1. tetragonal Ni<sub>2</sub>MnTa [I4/mmm, tetragonal]: PBEsol+DMFT largest lasting magnetic moment of any d shell in the paramagnetic regime 1.767 Bohr magnetons, instantaneous d-shell moment (maximum over sites) 2.496 Bohr magnetons
2. orthorhombic Cs<sub>2</sub>GeClBr<sub>3</sub> [Immm, orthorhombic]: DFT (PBEsol) (remark: without LO-TO splitting) highest-frequency Γ mode without LO–TO splitting 127 cm^-1
3. tetragonal PdPtCo<sub>6</sub> [P4/mmm, tetragonal], +2.4% [110] uniaxial strain: DFT (PBEsol) density of states N(E) averaged over approximately E<sub>F</sub> ± 0.2 eV 1.168 states/eV per atom, near-E<sub>F</sub> spin polarization -71.61 %, max. atomic spin moment m<sub>s</sub> 1.783 Bohr magnetons, σ (uniaxial, tension positive) 6.387 GPa
4. θ-Al2O3 [C2/m]: r2SCAN meta-GGA atomic volume 9.4 A^3/atom [expt.: volume = 9.37 Å³/atom (diffraction)]
5. Ag7Tl [Fm-3m]: r2SCAN meta-GGA (remark: doubtful: the k-mesh, or the interpolation on it, may be too coarse) density of states N(E) averaged over approximately E<sub>F</sub> ± 0.2 eV 0.208 states/eV per atom
6. monoclinic GaAu [P2<sub>1</sub>/m, monoclinic]: DFT (PBEsol) average distance from the Ga site to its 7 nearest neighbors 2.730 Å
7. orthorhombic ordered Ba<sub>0.5</sub>Sr<sub>0.5</sub>Sn<sub>2</sub>O<sub>3</sub> [Amm2, orthorhombic]: DFT (PBEsol) heat of formation -1.90 eV per atom
8. CSi4 [I41/amd]: DFT (PBEsol) heat of formation 0.24 eV per atom
9. NaSnBr3 [P1, No. 1]: rev-vdW-DF2 D<sub>calc</sub> 3.998 g/cc, average nearest-neighbour interatomic distance 2.864 Å, a 8.568 Å, cell length b 8.574 Å, unit-cell parameter c 10.26 Å
10. orthorhombic Pu<sub>2</sub>SOF<sub>2</sub> [I222, orthorhombic]: DFT (PBEsol) heat of formation -2.87 eV per atom
11. trigonal Al<sub>3</sub>Co<sub>4</sub>Ti<sub>2</sub> [P-3m1, trigonal]: PBEsol+DMFT largest lasting magnetic moment of any d shell in the paramagnetic regime 0.418 Bohr magnetons, instantaneous d-shell moment (maximum over sites) 1.594 Bohr magnetons, QP mass enhancement 1.657
12. trigonal CoLiNa<sub>2</sub>H<sub>6</sub> [P-3m1, trigonal]: DFT-LDA C33 78.89 GPa, C44 8.21 GPa, polycrystalline Poisson's ratio ν (Hill average) 0.206, polycrystalline P-wave velocity 4.913 km s⁻¹, polycrystalline transverse sound velocity 2.989 km s⁻¹, Debye temperature derived from elastic moduli 459.9 K
13. orthorhombic Zn<sub>3</sub>Fe<sub>3</sub>Mn<sub>2</sub> [Pmmm, orthorhombic]: DFT (PBEsol) density of states N(E) averaged over approximately E<sub>F</sub> ± 0.2 eV 0.770 states/eV per atom, near-E<sub>F</sub> spin polarization -3.76 %, max. atomic spin moment m<sub>s</sub> 2.668 Bohr magnetons
14. monoclinic Ta<sub>2</sub>PdGe<sub>2</sub> [C2/m, monoclinic]: r2SCAN meta-GGA density of states N(E) averaged over approximately E<sub>F</sub> ± 0.2 eV 0.208 states/eV per atom
15. monoclinic GaAg<sub>5</sub>Mn<sub>2</sub> [P2/m, monoclinic]: PET-OMat-S (machine-learned potential) atomic volume 17.0 A^3/atom
16. BaCuMnTe3 [P21/m]: SevenNet-0 (machine-learned potential) frequency of the lowest Γ-point optical mode (negative values denote imaginary frequencies) 23.00 cm^-1
17. rhombohedral ordered Hf<sub>0.5</sub>Zr<sub>0.5</sub>N [R-3m, rhombohedral]: revTPSS (remark: doubtful: it includes the strain energy of another functional's geometry) heat of formation -1.88 eV per atom
18. hexagonal CoTi<sub>6</sub>S<sub>2</sub> [P-62m, hexagonal]: DFT-LDA (remark: doubtful: it includes the strain energy of another functional's geometry) heat of formation -0.96 eV per atom
19. tetragonal InAuF<sub>5</sub> [P4/n, tetragonal]: HSE06+D3(BJ) heat of formation -1.57 eV per atom
20. tetragonal VCo<sub>2</sub>Si<sub>2</sub> [I4/mmm, tetragonal]: DFT (PBEsol) C33 371.0 GPa, C44 61.88 GPa, polycrystalline Poisson's ratio ν (Hill average) 0.324, polycrystalline P-wave velocity 7.113 km s⁻¹, polycrystalline transverse sound velocity 3.629 km s⁻¹, Debye temperature derived from elastic moduli 528.1 K
21. tetragonal ordered TiIn<sub>0.5</sub>Ga<sub>0.5</sub> [P4/mmm, tetragonal]: DFT (PBEsol) C13 79.46 GPa, C33 188.5 GPa, C44 93.34 GPa, polycrystalline Poisson's ratio ν (Hill average) 0.261, polycrystalline P-wave velocity 5.452 km s⁻¹, polycrystalline transverse sound velocity 3.101 km s⁻¹
22. EuMnAlIn2 [P4/mmm]: rMS-RPBEl calculated energy band gap 0.00 eV
23. tetragonal Li<sub>8</sub>AuCu [I4<sub>1</sub>/a, tetragonal], -1% equibiaxial strain in (001): r2SCAN meta-GGA atomic volume 15.8 A^3/atom
24. tetragonal SnSrO<sub>3</sub> [I4/mcm, tetragonal], -2.4% [110] uniaxial strain: DFT (PBEsol) E<sub>onset</sub> (α = 10 μm⁻¹) 3.433 eV, reflectivity at 589 nm 14.86 %, n(589 nm) 2.255, optical extinction coefficient at a wavelength of 589 nm 0.004, n(193 nm) 2.509, optical extinction coefficient at a wavelength of 193 nm 0.766